Calculations on Nb2Ti4Ta3 (P-3m1) with DFT-r2SCAN yield a density of states within about 0.2 eV of the Fermi energy of 1.725 states/eV per atom.
With DFT-PBEsol, we obtain for rhombohedral Pb<sub>3</sub>ZnS<sub>4</sub> (R-3m, #166) a lowest Γ-point phonon frequency excluding acoustic modes (imaginary reported as negative) of 40.93 1/cm.
With DFT-r2SCAN, we obtain for Sr6SiGeO2 (P4/mmm) a formation energy per atom of -1.54 eV atom⁻¹.
With DFT (LDA), we obtain for trigonal TlCaSbCl<sub>6</sub> (P312, #149) (remark: doubtful: it relaxed to a cell whose proportions differ from the given one's by over 8%) a formation energy per atom of -1.56 eV atom⁻¹.
With DFT-PBEsol, we obtain for Mn2NiAu3 (Cmmm) a net spin moment of 0.00 Bohr magnetons per atom.
With SevenNet-0 (machine-learned potential), we obtain for B7NP6 (I-4m2) (+3% biaxial strain in the (001) plane) an energy difference ΔE with respect to the unstrained lattice of 12.14 meV atom⁻¹ and a mean in-plane normal stress in the tension-positive convention of 6.053 GPa.
Calculations on monoclinic InAsO<sub>4</sub> (P2<sub>1</sub>/c, #14) with DFT-r2SCAN yield a computed electronic band gap of 1.26 eV.
Experiment gives C5H5NO3S (P21/c) at ambient pressure a volume of 10.26 Å³/atom (298 K, diffraction). With PET-OMat-S+D3(BJ) (machine-learned potential), we obtain for C5H5NO3S (P21/c) (at 6 GPa) a volume per atom of 8.1 Å^3/atom.
With r²SCAN+D4, we obtain for C2H7N3O2 (P-1) (at 1 GPa) (remark: doubtful) a hole effective mass m<sub>h</sub>* harmonically averaged over directions of 3.176 m_0.
Calculations on monoclinic Mn<sub>3</sub>Ni<sub>2</sub>IrSi<sub>6</sub> (C2/m, #12) with HSE12s yield a density of states within about 0.4 eV of the Fermi energy of 0.209 states/eV per atom.
Calculations on rhombohedral Ba<sub>2</sub>CoB<sub>2</sub>O<sub>6</sub> (R-3m, #166) with DFT-PBEsol yield a spin polarization near the Fermi level of -99.84 % and a highest spin magnetic moment among all atomic sites of 2.574 μB.
Calculations on orthorhombic ordered WS<sub>0.5</sub>Se<sub>1.5</sub> (Pmm2, #25) with SOGGA yield a computed electronic band gap of 0.87 eV.
With DFT-PBEsol, we obtain for InSiO3 (P-31m) (-1% uniaxial strain along [1-100]) an effective mass of electrons of 0.31 m_0.
Calculations on Hg3ZnSTe3 (R3m) with MS0 (remark: doubtful: the gap is so narrow that the bands may be crossed or inverted) yield a computed electronic band gap of 0.06 eV.
With DFT-r2SCAN, we obtain for monoclinic SrCaRu<sub>2</sub>O<sub>6</sub> (C2/m, #12) a density of states within about 0.4 eV of the Fermi energy of 0.624 states/eV per atom, a modulus of rigidity (Hill average) of 91.95 GPa, a VRH-averaged elastic modulus E of 234.9 GPa, a ν (Hill average) of 0.277, a polycrystalline P-wave velocity of 6.980 km/s and a speed of sound (shear waves, polycrystal) of 3.874 km/s.
With DFT-r2SCAN, we obtain for tetragonal Rh<sub>2</sub>CoPb (I4/mmm, #139) (remark: doubtful: it relaxed to a cell whose proportions differ from the given one's by over 8%) a net spin moment of 0.62 Bohr magnetons per atom.